Computed values

We ran PBE on Al6AuDy2Si4 (#166) and found that its cell volume per atom is 19.8 Å^3/atom. As measured, it has a volume of 19.61 Å³/atom (293 K, diffraction).
When Cd3O14Sb5 (#1) is calculated with r2SCAN, the cell volume per atom is 13.0 Å^3/atom.
When AlPO4·6H2O (P63mc) is calculated with r2SCAN+rVV10, the cell volume per atom is 9.3 Å^3/atom.
When H7Li2Nb (#1) is calculated with r2SCAN, the cell volume per atom is 8.4 Å^3/atom.
When Cl2Ra (#225) (spin-restricted) is calculated with rev-vdW-DF2, the cell volume per atom is 34.8 Å^3/atom.
When Ba4I5Sn (#12) is calculated with r2SCAN+rVV10, the cell volume per atom is 42.0 Å^3/atom.
When antifluorite ORb2 (#225) is calculated with r2SCAN+U+rVV10, the cell volume per atom is 25.0 Å^3/atom. Experimentally, it has a volume of 25.52 Å³/atom (diffraction).
When Sr7Fe2O10 (R-3m) is calculated with r2SCAN+U, the cell volume per atom is 15.8 Å^3/atom.
We ran PBE on Rb2PtF4 (I4/mmm) and found that its cell volume per atom is 22.8 Å^3/atom.
When CrCs2F6Tl (#225) is calculated with PBE, the cell volume per atom is 20.3 Å^3/atom.
We ran r2SCAN on Ca2Cu2O5 (#63) and found that its cell volume per atom is 11.5 Å^3/atom.
When Lu4Cu6S9 (P-1) is calculated with r2SCAN, the cell volume per atom is 18.7 Å^3/atom.
When KHf2Te6 (Amm2) is calculated with r2SCAN+rVV10, the cell volume per atom is 31.0 Å^3/atom.
We ran r2SCAN on NaSiH3 (Pnma) and found that its cell volume per atom is 12.7 Å^3/atom.
When H5Mo3Ru3 (#156) is calculated with r2SCAN, the cell volume per atom is 8.8 Å^3/atom.
When beta-InCl (Cmcm) is calculated with PBE, the cell volume per atom is 34.0 Å^3/atom. Measurements on InCl (P213) find a volume of 29.56 Å³/atom (diffraction).
When BiAs9Te6 (R3m) is calculated with r2SCAN+rVV10, the cell volume per atom is 26.0 Å^3/atom.
When Bi3Rh (#62) is calculated with r2SCAN, the cell volume per atom is 27.8 Å^3/atom.
We ran r2SCAN on AlGe2N5Zr (#160) and found that its cell volume per atom is 11.2 Å^3/atom.
When Fe2MoO4 (#44) is calculated with r2SCAN, the cell volume per atom is 11.0 Å^3/atom.
We ran r2SCAN+rVV10 on Ca2HgO6W (#14) and found that its cell volume per atom is 12.9 Å^3/atom.
We ran r2SCAN on CaCdPd2 (#63) and found that its cell volume per atom is 20.3 Å^3/atom.
When Li2CeAs2 (P-3m1) is calculated with r2SCAN, the cell volume per atom is 21.6 Å^3/atom.
We ran r2SCAN on Sr2Be2SbAs3 (Cm) and found that its cell volume per atom is 22.3 Å^3/atom.
When CrN (F-43m) is calculated with r2SCAN, the cell volume per atom is 10.6 Å^3/atom. When CrN (Fm-3m) is measured, the volume is 8.92 Å³/atom (diffraction).
When Li3NiSi2Y3 (#189) is calculated with r2SCAN, the cell volume per atom is 19.9 Å^3/atom.
When O2Pb3Te (#11) is calculated with PBE, the cell volume per atom is 26.8 Å^3/atom.
We ran r2SCAN+rVV10 on BK3Se3 (#11) and found that its cell volume per atom is 29.0 Å^3/atom.
We ran r2SCAN+rVV10 on La2MnO6V (#12) and found that its cell volume per atom is 12.2 Å^3/atom.
We ran r2SCAN on Nb9Se (#12) (spin-restricted) and found that its cell volume per atom is 18.2 Å^3/atom.
When F4PdSr (#131) is calculated with r2SCAN, the cell volume per atom is 17.3 Å^3/atom.
We ran r2SCANh on GeMg2P4Sn (#82) and found that its cell volume per atom is 23.4 Å^3/atom.